Calculated properties

revPBE predicts that chalcocyanite (CuSO4) (remark: it relaxed far from the starting structure) has a spin moment of Cu of 0.56 μB. Measurements on it find an ordered moment of 0.8 μB (CuSO4 type, for Cu, neutron diffraction).
HSEsol predicts that Cu4O3 (space group I4_1/amd) has a spin moment of Cu of 0.69 μB. When it is measured, the ordered moment is 0.46 μB (for Cu, on Cu²⁺, the only magnetic site, by neutron diffraction, on a natural single crystal).
DFT-PBEsol predicts that monoclinic CuF2 (space group P21/c) has a spin moment of Cu of 0.59 μB. Experimentally, it has an ordered moment of 0.75 μB (monoclinic distorted rutile, for Cu, neutron powder diffraction).
DFT-PBEsol predicts that Ba2CuTeO6 (space group C2/m) has a spin moment of Cu of 0.52 μB.
AM05 predicts that CuCd(SeO3)2 (space group P21/c) has a spin moment of Cu of 0.57 μB.
DFT-PBE gives CuAl2O4 (space group Fd-3m) a spin moment of Cu of 0.62 μB.
r2SCAN+D4 predicts that triclinic CuWO4 has a spin moment of Cu of 0.68 μB. In experiments on it, the ordered moment is 0.67 μB (for Cu).
revPBE+D3 predicts that T′-Nd2CuO4 (space group I4/mmm) (remark: 4f moments left out) has a spin moment of Cu of 0.06 μB. Experiment gives Nd2CuO4 (I4/mmm) an ordered moment of 0.46 μB (for Cu, 80 K, neutron powder diffraction).
PBE0 predicts that Rb2CuCl4 (space group Cmce) has a spin moment of Cu of 0.66 μB.
DFT-PBE predicts that CaCuP2O7 (space group P21/c) has a spin moment of Cu of 0.64 μB.
BLYP gives orthorhombic CuGeO3 (space group Pmma) (remark: it relaxed far from the starting structure) a spin moment of Cu of 0.54 μB.
r2SCAN+D4 gives BaY2CuO5 (space group Pnma) a spin moment of Cu of 0.63 μB. As measured, it has an ordered moment of 0.55 μB (orthorhombic Pnma, for Cu, neutron diffraction).